First-principles data

Compound & Symmetry & System & Functional & Remark & Result & experiment \\
\hline
TiTeSe2 & Pm & +3.6% uniaxial strain along [100], other dimensions held & mBEEF & doubtful: the average over energy may be far from the value at the Fermi level itself, and can even change the other way & DOS near E$_{F}$ (about ±0.2 eV) 0.174 states/eV per atom & - \\
MnNi5In4 & P4/mmm & - & PBEsol+SOC & - & DOS near E$_{F}$ (about ±0.2 eV) 0.532 states/eV per atom; largest on-site spin moment 3.395 μ_B; magnitude of the largest atomic orbital magnetic moment 0.020 μ_B & - \\
CoFeAl & I4mm & - & DFT (PBEsol) & - & DOS near E$_{F}$ (about ±0.2 eV) 0.657 states/eV per atom; ⟨v$_{F}$⟩ 3.134 10⁵ m/s; spin polarization near the Fermi level -32.30 %; largest on-site spin moment 2.049 μ_B & - \\
tetragonal Sr$_{2}$IrPt$_{3}$In$_{4}$ intermetallic & P-4m2 & at 6 GPa & mBEEF & doubtful & DOS near E$_{F}$ (about ±0.2 eV) 0.467 states/eV per atom & - \\
tetragonal RuNi$_{6}$Cu intermetallic & P4/mmm & - & HSE12 & doubtful: it relaxed to a cell whose proportions differ from the given one's by over 8% & DOS near E$_{F}$ (about ±0.2 eV) 0.299 states/eV per atom; spin polarization near the Fermi level -44.64 %; largest on-site spin moment 2.117 μ_B & - \\
tetragonal BaPtCdGa$_{2}$ intermetallic & I-4m2 & - & r2SCAN meta-GGA & - & DOS near E$_{F}$ (about ±0.2 eV) 0.617 states/eV per atom & - \\
tetragonal Ir$_{5}$Al intermetallic & P4/mmm & on the lattice of Au5Al & DFT-LDA & - & DOS near E$_{F}$ (about ±0.2 eV) 1.404 states/eV per atom & - \\
monoclinic V$_{2}$Ta$_{2}$Mo$_{3}$ intermetallic & C2/m & - & LDA (VWN) & - & DOS near E$_{F}$ (about ±0.2 eV) 0.771 states/eV per atom & - \\
monoclinic Ti$_{3}$Nb$_{2}$Cr$_{2}$ intermetallic & C2/m & - & optB88-vdW & - & DOS near E$_{F}$ (about ±0.2 eV) 1.371 states/eV per atom & - \\
TiV4Mo & F-43m & - & WC & - & DOS near E$_{F}$ (about ±0.2 eV) 1.604 states/eV per atom & - \\
rhombohedral tantalum sulfide TaS$_{2}$ & R-3m & at 1.5 GPa & DFT-LDA & - & DOS near E$_{F}$ (about ±0.2 eV) 0.523 states/eV per atom & - \\
hexagonal PtNi$_{5}$ intermetallic & P-62m & - & WC & - & DOS near E$_{F}$ (about ±0.2 eV) 1.830 states/eV per atom; spin polarization near the Fermi level -79.99 %; largest on-site spin moment 0.724 μ_B & - \\
hexagonal manganese rhodium arsenide MnRhAs & P-62m & spins up-up-down & r2SCAN meta-GGA & - & DOS near E$_{F}$ (about ±0.2 eV) 0.591 states/eV per atom; spin polarization near the Fermi level -1.42 %; largest on-site spin moment 3.996 μ_B & MnRhAs (hexagonal Fe2P-type, P-62m): ordered moment 3.55 μB (for Mn, 6 K, neutron diffraction) \\
trigonal niobium chromium aluminum carbide NbCr$_{3}$Al$_{2}$C$_{2}$ & P3m1 & -3% biaxial strain in the (0001) plane, other dimensions held & rMS-RPBEl & doubtful: the average over energy may be far from the value at the Fermi level itself, and can even change the other way & DOS near E$_{F}$ (about ±0.2 eV) 0.580 states/eV per atom & - \\
TaVMo & Imma & +1.2% shear strain between [010] and [001] & TM & - & DOS near E$_{F}$ (about ±0.2 eV) 0.469 states/eV per atom & - \\
orthorhombic TaTiMo$_{5}$Pd intermetallic & Immm & - & WC & - & DOS near E$_{F}$ (about ±0.2 eV) 0.991 states/eV per atom & - \\
tetragonal ScPt$_{6}$Cd intermetallic & P4/mmm & on the lattice of ScPt6Zn & optB88-vdW & - & DOS near E$_{F}$ (about ±0.2 eV) 0.807 states/eV per atom & - \\
trigonal LaAu$_{2}$CdGa$_{2}$ intermetallic & P-3m1 & +1.5% uniaxial strain along [0001] & DFT (PBEsol) & - & DOS near E$_{F}$ (about ±0.2 eV) 0.502 states/eV per atom; σ (uniaxial, tension positive) 0.961 GPa & - \\
tetragonal FePd$_{3}$ intermetallic & I4/mmm & - & HSE06 hybrid DFT & - & DOS near E$_{F}$ (about ±0.2 eV) 0.319 states/eV per atom; spin polarization near the Fermi level -26.31 %; largest on-site spin moment 3.744 μ_B & FePd3 (Cu3Au type, Pm-3m): ordered moment 2.72 μB (for Fe, ordered state) \\
SrLi2Pd & Cmcm & on the lattice of SrMg2Pd & r2SCAN meta-GGA & - & DOS near E$_{F}$ (about ±0.2 eV) 0.365 states/eV per atom & - \\
rhombohedral Ti$_{4}$IrNi$_{3}$ intermetallic & R-3m & +1.6% biaxial strain in the (0001) plane, other dimensions held & DFT-LDA & - & DOS near E$_{F}$ (about ±0.2 eV) 1.357 states/eV per atom & - \\
tetragonal NbRu$_{2}$Al intermetallic & P4/mmm & -1.5% biaxial strain in the (100) plane & r2SCAN meta-GGA & - & DOS near E$_{F}$ (about ±0.2 eV) 0.285 states/eV per atom; ⟨v$_{F}$⟩ 4.609 10⁵ m/s; E$_{strain}$ 10.08 meV per atom; average in-plane normal stress (+ tensile, − compressive) -7.187 GPa & - \\
rhombohedral Hf$_{5}$C$_{4}$O & R-3m & on the lattice of Ti5C4O & r2SCAN meta-GGA & - & DOS near E$_{F}$ (about ±0.2 eV) 0.224 states/eV per atom; Hill shear modulus 279.3 GPa; Young's modulus E in the Hill approximation 707.4 GPa; elastic constant C$_{11}$ 871.9 GPa; elastic constant C$_{12}$ 281.4 GPa; elastic constant C$_{13}$ 369.1 GPa & - \\
FeCo2PtN & P4/mmm & -1% biaxial strain in the (001) plane & DFT (PBEsol) & - & DOS near E$_{F}$ (about ±0.2 eV) 0.832 states/eV per atom; spin polarization near the Fermi level -55.42 %; largest on-site spin moment 2.596 μ_B; orbital magnetic moment μ$_{L}$ of the most magnetic species 0.036 μ_B; E$_{strain}$ 3.615 meV per atom; average in-plane normal stress (+ tensile, − compressive) -5.526 GPa & - \\